With optB88-vdW, we obtain for tetragonal USi$_2$ a U spin magnetic moment m$_s$ of 1.82 μ_B.
In the lab, InP (F-43m) shows a band gap of 1.35 eV (cubic (-43m)). With r2SCANh, we obtain for zinc blende InP (F$\bar{4}$3m) (r2SCAN+rVV10 optimized structure) a calculated E$_g$^dir of 1.55 eV.
Measurements on Cu2ZnSnS4 (I-4) find a volume of 20.02 Å³/atom (293 K, diffraction). With MS2, we obtain for Cu2ZnSnS4 (I-4) an average volume per atom of 20 Å3/atom.
Calculations on NdVO4 (I41/amd) with DFT (LDA) yield a maximum Gamma-point phonon wavenumber with the LO-TO correction of 961 cm-1.
With revPBE+D3, we obtain for orthoferrite YbFeO$_3$ an E$_f$ of -2.1 eV per atom.
With DFT-PBE, we obtain for In4(P2S6)3 (P21/c) an E$_f$ of -0.4 eV per atom.
Calculations on L12 LaPd$_3$ with DFT-HSE06 yield an E$_f$ of -1.0 eV per atom.
With LAK, we obtain for BaMnF$_4$ (Cmc2$_1$) (remark: in its own antiferromagnetic order) a net magnetization of 0.0 μB per atom.